Computed values

| crystal | space group | case | experimental value | method | remark | result |
|---|---|---|---|---|---|---|
| Ga$_{2}$SbP$_{2}$As | Imm2, No. 44 | - | - | PET-OMat-S (machine-learned potential) | - | shear modulus (Hill average) 23.62 GPa; Young's modulus (Hill average) 59.81 GPa |
| ordered FeS$_{0.25}$Te$_{0.75}$ | I4mm, No. 107 | under 3 GPa pressure | - | PBE+D3(BJ) | - | calculated band gap 0.00 eV |
| NbCo2Ru | P4/mmm | - | - | SevenNet-0 (machine-learned potential) | - | volume 13.0 Å³/atom |
| ZrPtS$_{4}$ | P2/m, No. 10 | -4.5% uniaxial deformation along [010] | - | PET-OMat-S+D3(BJ) (machine-learned potential) | - | volume 19.5 Å³/atom |
| ScInTe$_{2}$Se | P2/m, No. 10 | - | - | DFT (PBEsol) | - | volume 26.6 Å³/atom |
| Fe2CoNi | R-3m | - | - | DFT (PBEsol) | - | energy of formation 0.05 eV/atom |
| Sc$_{3}$B$_{5}$N$_{8}$ | P3m1, No. 156 | - | - | DFT-LDA | doubtful: it includes the strain energy of another functional's geometry | energy of formation -0.79 eV/atom |
| dysprosium orthoniobate | I4$_{1}$/amd, No. 141 | - | - | MACE-MPA-0 (machine-learned potential) | - | energy of formation -3.21 eV/atom |
| ZnSnPSb | Pmm2, No. 25 | - | - | r2SCAN meta-GGA | - | density 5.215 g/cm³; mean distance to the nearest neighbour 2.508 Å; lattice constant a 4.221 Å; lattice constant b 4.238 Å; lattice constant c 5.996 Å; mean distance from the Sb site to its 4 nearest neighbours 2.694 Å |
| Pd$_{3}$Cd$_{3}$Al$_{2}$ | Pmm2, No. 25 | - | - | DFT (PBE) | - | energy of formation -0.31 eV/atom |
| LaYH6O6 | P-6 | - | - | DFT (PBEsol) | - | density 4.299 g/cm³; mean distance to the nearest neighbour 1.192 Å; lattice constant a 6.365 Å; lattice constant c 3.632 Å; mean distance from the La site to its 6 nearest neighbours 2.523 Å |
| YGa$_{2}$AlN$_{4}$ | Pm, No. 6 | - | - | DFT (PBEsol) | - | mean electron mass 0.20 m_e |
| Pb2TiSnO6 | P4/mmm | - | - | DFT (PBEsol) | doubtful | mean electron mass 0.70 m_e |
| GeSi$_{2}$O$_{6}$ | C222, No. 21 | -0.8% uniaxial deformation along [001] | - | HSE06@PBE | - | calculated band gap 6.38 eV |
| SnGe3O8 | Immm | -1.2% uniaxial strain along [010] | - | DFT (PBEsol) | - | longest distance from O to its first shell of neighbours 2.027 Å; mean transverse strain 0.172 % |
| MnFeNi | I4mm, No. 107 | - | - | revTPSS | doubtful | density of states within about 0.2 eV of the Fermi level 1.111 states/eV per atom; mean Fermi velocity 2.837 10⁵ m/s; spin polarisation near the Fermi level -17.73 %; largest spin moment on one atom 1.929 μB |
| Fe$_{2}$Co$_{3}$Ni$_{3}$ | P4mm, No. 99 | -2.25% uniaxial deformation along [110] | - | PET-OMat-S (machine-learned potential) | - | energy relative to the unstrained cell 4.652 meV/atom; uniaxial stress, positive in tension -6.279 GPa |
| full-Heusler MnCu$_{2}$In | - | - | - | MACE-MPA-0 (machine-learned potential) | - | energy of formation 0.05 eV/atom |
| Nd2AlGaO6 | R-3 | +3% biaxial strain in the (0001) plane | - | revTPSS | - | net moment 0.60 μB/atom |
| K$_{4}$GaTaCl$_{12}$ | R$\bar{3}$m, No. 166 | - | - | HSE06@PBE | - | calculated smallest direct gap 2.983 eV |
| HfWTi$_{2}$O$_{8}$ | Cmmm, No. 65 | -3% uniaxial deformation along [100] | - | r2SCAN meta-GGA | - | net moment 0.17 μB/atom |
| WMoP3Bi | Cm | - | - | r2SCAN meta-GGA | - | density 9.445 g/cm³; mean distance to the nearest neighbour 2.407 Å; lattice constant a 11.89 Å; lattice constant b 3.249 Å; lattice constant c 5.299 Å; β of the conventional cell 92.81 ° |
| KInClBr | P4mm, No. 99 | - | - | HSE06@PBE | - | calculated band gap 3.29 eV |
| β-trisilicon tetranitride | P6$_{3}$/m, No. 176 | +3.6% axial strain along [1$\bar{1}$00] at fixed cross-section | unstrained Si3N4 (Fd-3m): band gap 4.85 eV (powder, soft X-ray emission and absorption) | HSE06@PBE | - | calculated smallest direct gap 5.798 eV |
| ordered Sn$_{0.75}$Ge$_{0.25}$O$_{2}$ | Immm, No. 71 | - | - | rigid-ion Morse (force field) | - | volume 11.3 Å³/atom |
| Ni6MoSi6 | P6/mmm | +1.2% biaxial strain in the (0001) plane | - | DFT (PBE) | - | strain normal to the (0001) plane -0.606 % |
| 4H diamond (carbon) | - | +1.6% axial strain along [0001] at fixed cross-section | unstrained C (phase not stated): band gap 5.4 eV | B3PW91 | - | calculated band gap 6.75 eV |
| LiSr3NbO6 | R-3c | - | - | r2SCAN+D3(BJ) | - | bulk modulus 104 GPa |
| FeAgSnSb | Pmn2$_{1}$, No. 31 | - | - | r2SCAN meta-GGA | - | net moment 0.62 μB/atom |
| LiOsSi2O6 | Fm-3m | - | - | r2SCAN meta-GGA | - | density of states within about 0.2 eV of the Fermi level 0.280 states/eV per atom |
| sodium metagermanate | Cmc2$_{1}$, No. 36 | (001)-plane biaxial strain: -3% | unstrained Na2GeO3 (Cmc21): volume 13.83 Å³/atom (diffraction) | PET-OMat-S (machine-learned potential) | - | volume 14.0 Å³/atom |
| β-nickel monoaluminide | - | (111)-plane biaxial strain: +1.5% | unstrained NiAl (Pm-3m): volume 11.96 Å³/atom (diffraction) | PET-MAD-S 1.6 (machine-learned potential) | - | volume 12.0 Å³/atom |